DFT results

Within r2SCAN+DMFT at 600 K with a fixed double counting, paramagnetic, hexagonal Nb2Fe3Zn (space group P6_3/mmc) (double counting: fixed, bands: r2scan, kelvin: 600) is found to have a paramagnet's gap by DMFT of 0.0 eV, a paramagnet's largest lasting local moment along one axis by DMFT of 0.97 μB and a largest instantaneous local moment along one axis by DMFT of 1.98 μB. Within r2SCAN+DMFT at 600 K with a fixed double counting, paramagnetic, tetragonal FePdAs (space group P4/nmm) (double counting: fixed, bands: r2scan, kelvin: 600) is found to have a paramagnet's gap by DMFT of 0.0 eV, a paramagnet's largest lasting local moment along one axis by DMFT of 0.89 μB and a largest instantaneous local moment along one axis by DMFT of 1.90 μB. Within PBEsol+DMFT at 600 K with a fixed double counting, paramagnetic, orthorhombic TcMn2B (space group Pnma) (double counting: fixed, bands: pbesol, kelvin: 600) is found to have a paramagnet's gap by DMFT of 0.0 eV, a mass enhancement by DMFT of 2.47, an electronic heat capacity coefficient γ by DMFT, per formula unit of 33.7 mJ/(mol K²), a paramagnet's largest lasting local moment along one axis by DMFT of 1.19 μB and a largest instantaneous local moment along one axis by DMFT of 2.34 μB. orthorhombic Fe13Ni3 (space group Amm2) was studied in r2SCAN+DMFT at 600 K with a fixed double counting, paramagnetic, where its paramagnet's gap by DMFT equals 0.0 eV, its largest instantaneous local moment along one axis by DMFT equals 2.45 μB and its paramagnet's largest lasting local moment along one axis by DMFT equals 1.99 μB. rhombohedral Co4GeSi3 (space group R3) (double counting: fixed, bands: r2scan, kelvin: 600) was studied in r2SCAN+DMFT at 600 K with a fixed double counting, paramagnetic, where its paramagnet's gap by DMFT equals 0.0 eV, its mass enhancement by DMFT equals 1.30, its electronic heat capacity coefficient γ by DMFT, per formula unit equals 4.3 mJ/(mol K²), its paramagnet's largest lasting local moment along one axis by DMFT equals 0.08 μB and its largest instantaneous local moment along one axis by DMFT equals 1.30 μB. tetragonal CoNi6Ga (space group P4/mmm) was studied in PBEsol+DMFT at 600 K with a fixed double counting, paramagnetic, where its paramagnet's gap by DMFT equals 0.0 eV, its mass enhancement by DMFT equals 2.45, its electronic heat capacity coefficient γ by DMFT, per formula unit equals 137.8 mJ/(mol K²), its largest instantaneous local moment along one axis by DMFT equals 1.79 μB and its paramagnet's largest lasting local moment along one axis by DMFT equals 1.36 μB. trigonal ZrTi3Mn6Co2 (space group P3m1) (double counting: fixed, bands: pbesol, kelvin: 600) was studied in PBEsol+DMFT at 600 K with a fixed double counting, paramagnetic, where its paramagnet's gap by DMFT equals 0.0 eV, its mass enhancement by DMFT equals 2.78, its electronic heat capacity coefficient γ by DMFT, per formula unit equals 141.6 mJ/(mol K²), its paramagnet's largest lasting local moment along one axis by DMFT equals 1.78 μB and its largest instantaneous local moment along one axis by DMFT equals 2.67 μB. Within PBEsol+DMFT at 600 K, paramagnetic, orthorhombic Ca3MnN3 (space group Cmcm) (double counting: following, bands: pbesol, kelvin: 600) is found to have a paramagnet's gap by DMFT of 0.3 eV, a lasting local moment by DMFT of 2.02 μB and an instantaneous local moment by DMFT of 2.47 μB. Within PBEsol+DMFT at 600 K with a fixed double counting, paramagnetic, tetragonal Cr5CoGa2 (space group P4/mmm) (double counting: fixed, bands: pbesol, kelvin: 600) is found to have a paramagnet's gap by DMFT of 0.0 eV, a mass enhancement by DMFT of 1.94, an electronic heat capacity coefficient γ by DMFT, per formula unit of 32.7 mJ/(mol K²), a lasting local moment by DMFT of 1.18 μB and an instantaneous local moment by DMFT of 2.43 μB. cubic MnRhBe2 (space group Fm-3m) (double counting: fixed, bands: pbesol, kelvin: 600) was studied in PBEsol+DMFT at 600 K with a fixed double counting, paramagnetic, where its paramagnet's gap by DMFT equals 0.0 eV, its paramagnet's largest lasting local moment along one axis by DMFT equals 2.92 μB and its largest instantaneous local moment along one axis by DMFT equals 3.17 μB. orthorhombic TiMn2 (space group Cmcm) (double counting: fixed, bands: pbesol, kelvin: 600) was studied in PBEsol+DMFT at 600 K with a fixed double counting, paramagnetic, where its paramagnet's gap by DMFT equals 0.0 eV, its mass enhancement by DMFT equals 2.05, its electronic heat capacity coefficient γ by DMFT, per formula unit equals 27.2 mJ/(mol K²), its paramagnet's largest lasting local moment along one axis by DMFT equals 1.11 μB and its largest instantaneous local moment along one axis by DMFT equals 2.37 μB. Within r2SCAN+DMFT at 600 K, paramagnetic, monoclinic Ni3Pd6Te (space group C2/m) (double counting: following, bands: r2scan, kelvin: 600) is found to have a paramagnet's gap by DMFT of 0.0 eV, a paramagnet's largest lasting local moment along one axis by DMFT of 0.68 μB and a largest instantaneous local moment along one axis by DMFT of 1.15 μB. tetragonal ScTi4Mn2 (space group I4/mmm) (double counting: fixed, bands: r2scan, kelvin: 600) was studied in r2SCAN+DMFT at 600 K with a fixed double counting, paramagnetic, where its paramagnet's gap by DMFT equals 0.0 eV, its paramagnet's largest lasting local moment along one axis by DMFT equals 0.86 μB and its largest instantaneous local moment along one axis by DMFT equals 2.16 μB. CoPdS2 (space group C2) (double counting: fixed, bands: pbesol, kelvin: 600) was studied in PBEsol+DMFT at 600 K with a fixed double counting, paramagnetic, where its paramagnet's gap by DMFT equals 0.0 eV, its mass enhancement by DMFT equals 2.19, its electronic heat capacity coefficient γ by DMFT, per formula unit equals 17.3 mJ/(mol K²), its paramagnet's largest lasting local moment along one axis by DMFT equals 1.08 μB and its largest instantaneous local moment along one axis by DMFT equals 1.78 μB. tetragonal ZrNb3Fe8 (space group I-42d) was studied in r2SCAN+DMFT at 600 K with a fixed double counting, paramagnetic, where its paramagnet's gap by DMFT equals 0.0 eV, its largest instantaneous local moment along one axis by DMFT equals 1.96 μB and its paramagnet's largest lasting local moment along one axis by DMFT equals 0.73 μB. Within r2SCAN+DMFT at 600 K with a fixed double counting, paramagnetic, cubic Mn3Si (space group Pm-3n) (double counting: fixed, bands: r2scan, kelvin: 600) is found to have a paramagnet's gap by DMFT of 0.0 eV, a lasting local moment by DMFT of 1.37 μB and a largest instantaneous local moment along one axis by DMFT of 2.40 μB. In the lab, Mn3Si (Fm-3m) shows a band gap of 0 eV (a metal, no gap). rhombohedral Ni2Pd3 (space group R-3m) (double counting: fixed, bands: pbesol, kelvin: 600) was studied in PBEsol+DMFT at 600 K with a fixed double counting, paramagnetic, where its paramagnet's gap by DMFT equals 0.0 eV, its mass enhancement by DMFT equals 2.11, its electronic heat capacity coefficient γ by DMFT, per formula unit equals 66.1 mJ/(mol K²), its paramagnet's largest lasting local moment along one axis by DMFT equals 0.62 μB and its largest instantaneous local moment along one axis by DMFT equals 1.08 μB. Within PBEsol+DMFT at 600 K with a fixed double counting, paramagnetic, eta-carbide Mo3Mn3C (double counting: fixed, bands: pbesol, kelvin: 600) is found to have a paramagnet's gap by DMFT of 0.0 eV, a mass enhancement by DMFT of 2.30, an electronic heat capacity coefficient γ by DMFT, per formula unit of 37.1 mJ/(mol K²), a paramagnet's largest lasting local moment along one axis by DMFT of 1.38 μB and a largest instantaneous local moment along one axis by DMFT of 2.51 μB. orthorhombic TiCrGe (space group Pnma) (double counting: fixed, bands: pbesol, kelvin: 600) was studied in PBEsol+DMFT at 600 K with a fixed double counting, paramagnetic, where its paramagnet's gap by DMFT equals 0.0 eV, its mass enhancement by DMFT equals 1.60, its electronic heat capacity coefficient γ by DMFT, per formula unit equals 9.7 mJ/(mol K²), its paramagnet's largest lasting local moment along one axis by DMFT equals 0.90 μB and its largest instantaneous local moment along one axis by DMFT equals 2.26 μB. Within PBEsol+DMFT at 600 K with a fixed double counting, paramagnetic, hexagonal V2GeN (space group P6_3/mmc) (double counting: fixed, bands: pbesol, kelvin: 600) is found to have a paramagnet's gap by DMFT of 0.0 eV, a mass enhancement by DMFT of 1.33, an electronic heat capacity coefficient γ by DMFT, per formula unit of 13.3 mJ/(mol K²), a paramagnet's largest lasting local moment along one axis by DMFT of 0.31 μB and a largest instantaneous local moment along one axis by DMFT of 1.85 μB. In experiments on V2GeN (P63/mmc), the band gap is 0 eV (metallic, no gap). tetragonal Ni4Pd3Cu (space group P4/mmm) (double counting: fixed, bands: pbesol, kelvin: 600) was studied in PBEsol+DMFT at 600 K with a fixed double counting, paramagnetic, where its paramagnet's gap by DMFT equals 0.0 eV, its mass enhancement by DMFT equals 2.20, its electronic heat capacity coefficient γ by DMFT, per formula unit equals 120.1 mJ/(mol K²), its paramagnet's largest lasting local moment along one axis by DMFT equals 0.46 μB and its largest instantaneous local moment along one axis by DMFT equals 1.06 μB. Rh5BeAl4 (space group P4/mmm) was studied in PBEsol+DMFT at 600 K with a fixed double counting, paramagnetic, where its paramagnet's gap by DMFT equals 0.0 eV, its mass enhancement by DMFT equals 1.10, its electronic heat capacity coefficient γ by DMFT, per formula unit equals 4.6 mJ/(mol K²), its largest instantaneous local moment along one axis by DMFT equals 1.12 μB and its paramagnet's largest lasting local moment along one axis by DMFT equals 0.03 μB. Within r2SCAN+DMFT at 600 K with J = 0.5 eV and a fixed double counting, paramagnetic, cubic CrCoRuSi (space group F-43m) (j: 0.5, double counting: fixed, bands: r2scan, kelvin: 600) is found to have a paramagnet's gap by DMFT of 0.0 eV, a paramagnet's largest lasting local moment along one axis by DMFT of 1.39 μB and a largest instantaneous local moment along one axis by DMFT of 2.26 μB. rhombohedral Zr5Co5Bi3 (space group R3m) (double counting: fixed, bands: pbesol, kelvin: 600) was studied in PBEsol+DMFT at 600 K with a fixed double counting, paramagnetic, where its paramagnet's gap by DMFT equals 0.0 eV, its paramagnet's largest lasting local moment along one axis by DMFT equals 0.98 μB and its largest instantaneous local moment along one axis by DMFT equals 1.56 μB.